GeBiSbTe4, isolated sheet
functional: DFT-PBEsol
ionization potential: 5.1 eV

EuC<sub>6</sub> [P6<sub>3</sub>/mmc, hexagonal]
functional: DFT-PBEsol
spin polarisation near the Fermi level: 40.13 %
largest spin moment on one atom: 6.652 μB

CuSnF6 [P-1]
functional: HSEsol
net moment: 0.1 μB per atom

AlScGd<sub>2</sub>O<sub>6</sub> [P4/mmm, tetragonal]
functional: MACE-MPA-0 (machine-learned potential)
volume: 12 Å³ per atom

Ta2O5 [Cmmm], +1% uniaxial strain along [010]
functional: DFT-PBE
computed smallest direct gap: 2.823 eV
experiment: unstrained Ta2O5 (Amm2): band gap 4.0 eV (powder, diffuse reflectance)

NbVN2 [Pmm2]
functional: PET-OMat-S (machine-learned potential)
lowest optical phonon at the zone centre (negative if imaginary): 263.4 cm⁻¹

ordered Si<sub>0.5</sub>Ge<sub>0.5</sub>O<sub>2</sub> [P2<sub>1</sub>, monoclinic], (001) biaxial strain, ε<sub>∥</sub> = +3%, ε<sub>⊥</sub> = 0
functional: PW91
remark: doubtful
hole mass (harmonic mean over directions): 2.748 m_e

Al<sub>4</sub>NiCoRu<sub>2</sub> [Cmmm, orthorhombic]
functional: SCAN
density of states within about 0.2 eV of the Fermi level: 0.420 states/eV per atom

MnCuMg<sub>14</sub>O<sub>16</sub> [P4/mmm, tetragonal], biaxially strained by -1.6% in the (001) plane
functional: DFT-PBEsol
density of states within about 0.4 eV of the Fermi level: 0.111 states/eV per atom
spin polarisation near the Fermi level: 26.60 %
largest spin moment on one atom: 3.998 μB

Ca3SO6 [P21/m]
functional: DFT (LDA)
volume: 13 Å³ per atom

ordered Sn<sub>0.5</sub>Si<sub>0.5</sub>C [P6<sub>3</sub>mc, hexagonal], biaxially strained by -2.4% in the (0001) plane
functional: DFT-PBEsol
computed smallest direct gap: 2.059 eV

orthorhombic lanthanum dititanate [Cmc2<sub>1</sub>, orthorhombic], biaxially strained by -0.75% in the (001) plane
functional: DFT (r2SCAN)
computed smallest direct gap: 3.595 eV
experiment: unstrained La2Ti2O7 (monoclinic perovskite, P21): band gap 3.8 eV

fluorite-type germanium dioxide
functional: DFT (r2SCAN)
energy of formation: -1.1 eV per atom
experiment: GeO2 (phase not stated): formation enthalpy -535 kJ/mol

MnTaB<sub>4</sub> [R3m, rhombohedral], biaxially strained by +1% in the (0001) plane
functional: DFT-PBE
density of states within about 0.2 eV of the Fermi level: 0.400 states/eV per atom
spin polarisation near the Fermi level: 16.30 %
largest spin moment on one atom: 1.490 μB

Al<sub>3</sub>NPAs [P3m1, trigonal], (0001) biaxial strain, ε<sub>∥</sub> = +2%, ε<sub>⊥</sub> = 0
functional: DFT (r2SCAN)
remark: without LO-TO splitting
top optical phonon: 682 cm⁻¹

Rh<sub>2</sub>LiAs [Fm-3m, cubic], under 3 GPa pressure
functional: DFT-PBEsol
density of states within about 0.2 eV of the Fermi level: 0.533 states/eV per atom
mean Fermi velocity: 2.969 10⁵ m/s

ZrTaSiGe [Pmm2]
functional: DFT-PBEsol
volume: 17 Å³ per atom

AlInMgO<sub>4</sub> [Imma, orthorhombic], +2% uniaxial strain parallel to [001]
functional: SevenNet-0+D3(BJ) (machine-learned potential)
volume: 11 Å³ per atom

Bi<sub>4</sub>AsTe<sub>4</sub>I [C2/m, monoclinic], biaxially strained by +2% in the (100) plane
functional: PBE+D3(BJ)
lattice constant a: 19.60 Å
lattice constant b: 4.420 Å
lattice constant c: 7.771 Å
density: 7.686 g/cm³
mean distance to the nearest neighbour: 3.085 Å
shortest distance from I to its first shell of neighbours: 3.287 Å

ordered Al<sub>0.75</sub>Ga<sub>0.25</sub>P [P-43m, cubic], biaxially strained by +1.6% in the (111) plane
functional: DFT-PBE
computed smallest direct gap: 1.492 eV

ordered AlP<sub>0.5</sub>Sb<sub>0.5</sub> [R3m, rhombohedral], biaxially strained by -0.8% in the (0001) plane
functional: PET-MAD-S 1.6 (machine-learned potential)
energy relative to the unstrained cell: 1.346 meV/atom
mean in-plane stress, positive in tension: -1.082 GPa

Al<sub>2</sub>RhRu<sub>3</sub>Ti<sub>2</sub> [P4/mmm, tetragonal], biaxially strained by -1% in the (001) plane
functional: SCAN
computed band gap: 0.0 eV

TiN (titanium nitride)
functional: DFT (r2SCAN)
density of states within about 0.2 eV of the Fermi level: 0.409 states/eV per atom
mean Fermi velocity: 7.288 10⁵ m/s

SnSiGe<sub>8</sub>C<sub>2</sub> [Cm, monoclinic]
functional: DFT-PBEsol
computed band gap: 0.0 eV

ordered CdS<sub>0.2</sub>Se<sub>0.8</sub> [R-3m, rhombohedral]
functional: DFT-PBE
energy of formation: -0.5 eV per atom

Ti<sub>2</sub>ZrBa<sub>3</sub>O<sub>9</sub> [P4/mmm, tetragonal]
functional: DFT (r2SCAN)
volume: 13 Å³ per atom

Fe21In2B6 [Fm-3m]
functional: DFT-PBE
net moment: 1.5 μB per atom

In<sub>4</sub>Cu<sub>3</sub>Co [P3m1, trigonal]
functional: DFT-PBE
energy of formation: 0.3 eV per atom

CoPt [Pm-3m]
functional: DFT-PBEsol
volume: 13 Å³ per atom
experiment: CoPt (P4/mmm): volume 13.34 Å³/atom (diffraction)

B82 InNi<sub>2</sub>
functional: DFT (LDA)
remark: doubtful: the average over energy may be far from the value at the Fermi level itself, and can even change the other way
density of states within about 0.2 eV of the Fermi level: 0.665 states/eV per atom

In<sub>3</sub>Ni<sub>2</sub> [P-3m1, trigonal], biaxially strained by +1% in the (11-20) plane
functional: WC
density of states within about 0.2 eV of the Fermi level: 0.329 states/eV per atom

ferroelectric orthorhombic zirconia
functional: rigid-ion Morse (force field)
volume: 11 Å³ per atom
experiment: volume 11.28 Å³/atom (diffraction)